Calculated properties

compound & space group & system & method & result & experiment \\
\hline
cubic KNbO₃ (potassium niobium oxide) & Fd3̄m & - & hybrid DFT (HSE06) & lattice parameter a 10.56 Å & - \\
rhombohedral Sc₂Te₃ (scandium telluride) & R3̄ & - & DFT (PBEsol) & volume 29 Å3/atom & Sc2Te3 (Fddd): volume = 29.41 Å³/atom (298 K, diffraction) \\
orthorhombic RbUAuSe₃ (rubidium uranium gold selenide) & Cmcm & (110) slab, 7.9 Å thick film & DFT (r2SCAN) & conduction band minimum below the vacuum level 4.0 eV & - \\
β-CuI & P3̄m1 & nanosheet, thickness of 3 layers & LDA+SOC & calculated bandgap energy 1.4 eV & bulk CuI (F-43m): band gap = 3.1 eV (approximate value) \\
Ag2Al2STe3 & C2 & O substituting for S, 1 in 4 & PBE0 & calculated widest DOS gap near the Fermi level EF 2.893 eV; calculated electronic gap between occupied and empty levels 2.893 eV & - \\
rhombohedral Pt₃Se₄ (platinum selenide) & R3̄m & I_Se defect (site 2 of 2), sublattice concentration 1/16 & DFT (r2SCAN) & density of states within about 0.4 eV of the Fermi energy 0.310 states/eV per atom & - \\
tetragonal Ir₂PdSi₂ (iridium palladium silicide) & P4/mbm & (100) slab, 10.5 Å thick film & DFT-LDA & vacuum work function 5.3 eV & - \\
CaRhN & P42/mmc & neutral N vacancy, 24-atom cell, from the pure elements & r²SCAN+SOC & energy of formation 3.2 eV & - \\